Benchmark for C15H21Br3 (R3)

Volume. Calculations give 10.21 Å³/atom with r²SCAN+rVV10. In the lab it is 10.84 Å³/atom (296 K, diffraction).